DFT results

Task: estimate the HSE06+D3 result for tetradymite-type Bi2Te2Se [R-3m, rhombohedral] (under uniaxial strain of +3% in the [11-20] direction).
Answer: volume 33 Å³/atom

Task: estimate the HSE06 result for iodide of Millon's base (Hg2NI).
Answer: volume 28 Å³/atom

Q: What does r2SCAN give for Ge2Si3 [Imma] (-2% biaxial strain in the (010) plane)?
A: The volume is 20 Å³/atom.

Q: What does PBEsol give for Ge6SSe3Te2 [P3m1, trigonal]?
A: The volume is 23 Å³/atom.

Q: What does MACE-MPA-0 (machine-learned potential) give for SnCu5 [C2/m, monoclinic]?
A: The volume is 14 Å³/atom.

Task: estimate the rev-vdW-DF2 result for V2MnS6 [C2/m, monoclinic].
Answer: volume 17 Å³/atom

Task: estimate the MACE-MPA-0+D3(BJ) (machine-learned potential) result for SnS2 [P4_2/nmc, tetragonal].
Answer: volume 25 Å³/atom

Task: estimate the HSE06 result for Po [R-3m].
Answer: volume 36 Å³/atom
As measured, it has a volume of 36.61 Å³/atom (diffraction).

Task: estimate the CAM-B3LYP result for LiNbO3-type TiZnO3.
Answer: volume 10 Å³/atom

Q: What does PBEsol give for ordered Hf2.5Zr0.5CP [Amm2, orthorhombic] (+3% isotropic strain within the (100) plane)?
A: The volume is 16 Å³/atom.

Q: What does r2SCAN give for AgScSe2 [P-42_1m, tetragonal]?
A: The volume is 22 Å³/atom.

Q: What does r²SCAN+rVV10 give for Pt2CeMgP2 [P-3m1, trigonal]?
A: The volume is 18 Å³/atom.

Task: estimate the rVV10 result for ReW2Te4Se2 [P3m1, trigonal].
Answer: volume 26 Å³/atom

Task: estimate the HSE06 result for Ag4TiMg [Cmmm, orthorhombic] (under uniaxial strain of +0.75% in the [100] direction).
Answer: volume 17 Å³/atom

Q: What does r2SCAN give for V2SnO6 [P-31m] (spins alternating (11-20) planes)?
A: The volume is 10 Å³/atom.

Q: What does r2SCAN give for MgSc2Ge2 [P4/mbm]?
A: The volume is 19 Å³/atom.